crystal & symmetry & case & measured & method & result \\
\hline
Na4SiO4 & P1 & - & Na4SiO4 (P-1): volume = 12.71 Å³/atom (diffraction), formation enthalpy = -490.3 kcal/mol (single crystal, 298 K) & a learned potential, on a structure that the potential relaxed and DFT didn't & MLIP-relaxed volume (no DFT relaxation) 14.07 Å^3/atom; MLIP formation energy (MLIP-relaxed structure, no DFT relaxation) -2.289 eV per atom; machine-learned force field energy above the hull of competing phases (MLFF-optimised geometry, not optimised by DFT) 90 meV atom⁻¹ \\
monoclinic Mo4V2Li3O11 & C2/m, no. 12 & - & - & r2SCAN+U+rVV10 & maximum local magnetic moment 1.55 μ_B; spontaneous magnetization 0.00 T; Fermi-level spin polarization magnitude 0.0 %; min(E_non-FM) − EFM -94 meV per magnetic atom \\
rhombohedral Cd3Hg & R-3m, no. 166 & - & - & r2SCAN+rVV10 & mass density 10.24 g/cm³; energy of cohesion 1.17 eV per atom; DOS at the Fermi level 0.331 per eV per atom \\
orthorhombic TiOCl & Pmmn, no. 59 & transition: Néel & - & r2SCAN+rVV10 fit to orders & paramagnetic Curie temperature θp by total-energy mapping of magnetic orders -169 K; width of the magnon spectrum from mapping the energies of magnetic orders onto a spin model 97 meV \\
cubic ThHgCs2I6 & Fm-3m, no. 225 & - & - & HSEsol & formation enthalpy -1.31 eV per atom \\
orthorhombic CoB & Pnma, no. 62 & - & density = 7.25 g/cm³ (single crystal, 291 K, specific gravity) & DFT-PBE & mass density 7.48 g/cm³; energy of cohesion 6.03 eV per atom; DOS at the Fermi level 0.14 per eV per atom \\
RbLuAgTe4 & P4/nmm & - & - & DFT-PBEsol & bulk modulus 35 GPa; shear modulus μ 15 GPa; elastic modulus 38 GPa \\
orthorhombic ThCaF6 & Cmmm, no. 65 & - & - & r2SCAN, harmonic & lowest zone-center optical phonon frequency from r2SCAN (imaginary modes shown as negative) 39 1/cm; largest vibrational wavenumber at the Brillouin-zone centre (r2SCAN, LO shift omitted) 486 1/cm; softest cell-doubling zone-boundary phonon in r2SCAN (imaginary frequencies given as negative) -42 1/cm; wavenumber of the largest imaginary mode at the r²SCAN level (written as negative, 0 if absent) -42 1/cm; maximum phonon wavenumber at the r2SCAN level 503 1/cm \\
monoclinic ThCmO2(BO3) & Cm, no. 8 & - & - & DFT (r2SCAN) & formation enthalpy -3.44 eV per atom \\
tetragonal Co4SrK3O8 & P-4, no. 81 & - & - & r2SCAN+U & magnetic moment 0.06 Bohr magnetons per atom \\
orthorhombic Sn2HfO6 & Pnnm, no. 58 & - & - & hybrid DFT (HSE06) & calculated E_gap 3.70 eV \\
hexagonal Fe3WZr2 & P63/mmc, no. 194 & - & - & DFT-PBE & magnetic moment 0.00 Bohr magnetons per atom \\